WC run on CdO [Fm-3m], +2% biaxial strain in the (110) plane, other dimensions held finished: calculated bandgap energy = 0.00 eV [observed: unstrained CdO (Fm-3m): optical gap 2.3 eV]
WC run on Sr₂AgSb [#225] (remark: doubtful: the gap is so narrow that the bands may be crossed or inverted) finished: calculated bandgap energy = 0.08 eV
hybrid DFT (HSE06) run on ReSTe [#216], +3% [110] uniaxial strain finished: calculated bandgap energy = 0.32 eV
HISS run on RhTi₄Al₅ [#123] finished: calculated bandgap energy = 0.00 eV
DFT (PBEsol) run on CuFeBr₂I₂ [#1], biaxial ε∥ = -1%, (010) plane finished: calculated bandgap energy = 0.44 eV
DFT (LDA) run on nine-layer rhombohedral BaRuO₃, -0.75% [11̄00] uniaxial strain finished: calculated bandgap energy = 0.00 eV
DD-PBE0 run on AgCdAlTe₃ [#8], biaxial ε∥ = +1.6%, (001) plane finished: calculated bandgap energy = 0.99 eV
HSE06+D3(BJ) run on BiSb₃P₄O₄ [#1] finished: calculated bandgap energy = 0.98 eV
r2SCAN+D3(BJ) run on In2Ga4Te5Se [Cm], -3% biaxial strain in the (010) plane finished: calculated bandgap energy = 0.97 eV
HSE06+D3(BJ) run on NbMoWSSe₅ [#8], biaxial ε∥ = +3.6%, (001) plane finished: calculated bandgap energy = 0.00 eV
BEEF-vdW run on Pb₆SiGeO₂ [#123] finished: calculated bandgap energy = 0.00 eV
DFT (r2SCAN) run on Ta5Sb [Cmmm] finished: calculated bandgap energy = 0.00 eV
SCAN+rVV10 run on ScNbO₄ [#88] finished: calculated bandgap energy = 3.83 eV [observed: ScNbO4 (monoclinic wolframite-type, P2/c): band gap 4.8 eV (powder, UV-vis diffuse reflectance)]
hybrid DFT (HSE06) run on Ba₄Pt [#221], biaxial ε∥ = -0.75%, (001) plane finished: calculated bandgap energy = 0.00 eV
hybrid DFT (HSE06) run on Sr₄GeSeBr₂ [#10] finished: calculated bandgap energy = 0.49 eV
DFT (LDA) run on C5Cl3MnO5Sn [P21/c], -2% biaxial strain in the (001) plane finished: calculated bandgap energy = 3.37 eV